First-principles data

| Compound | Space group | System | measured | Method | Remark | Calculated E_g [eV] |
|---|---|---|---|---|---|---|
| InAl | R-3m | - | - | PBE | - | 0.00 |
| In2Ga2Se3Te | - | sheet, +0.75% biaxial strain in its plane | - | HSE06@PBE | - | 1.83 |
| Nb2W2S7Se | #156 | under uniaxial strain of +1.5% in the [1-100] direction | - | PBE+D3(BJ) | - | 0.00 |
| Ga2TeSe | #156 | - | GaTe0.5Se0.5 (alloy, monoclinic, C2/m): band gap = 1.8 eV (nanostructure, photoluminescence) | GW (G0W0 from PBE) | - | 1.21 |
| K4SbTaO6 | #143 | -4.5% strain along the [0001] axis, no transverse cell relaxation | - | HSE06@PBE | - | 4.41 |
| potassium gold arsenide (K5AuAs2) | #194 | biaxial ε_∥ = -0.8%, (10-10) plane | - | HSE06@PBE | - | 1.06 |
| Li2AgHF2 | #164 | (0001)-plane biaxial strain: -2.25%, cell clamped out of plane | - | PBE | doubtful: so small a gap may close between the k-points | 0.02 |
| barium strontium tantalum oxide (Ba3SrTa2O9) | #194 | (10-10)-plane biaxial strain: -2.4%, cell clamped out of plane | - | r2SCAN | - | 4.38 |
| Ge5Si11 | Pm | -2% biaxial strain in the (010) plane | - | rSCAN | doubtful: the gap is so narrow that the bands may be crossed or inverted | 0.10 |
| Pb2SSe | #129 | biaxial ε_∥ = -1.5%, (001) plane | unstrained PbS0.5Se0.5 (alloy, Fm-3m): band gap = 0.33 eV (300 K) | r2SCAN | - | 0.53 |
| LuScSi2O7 | #5 | under uniaxial strain of -0.75% in the [100] direction | - | LAK | - | 5.37 |
| magnesium aluminum tin oxide (MgAl2SnO6) | #155 | P = 12 GPa | - | HSE06@PBE | - | 3.49 |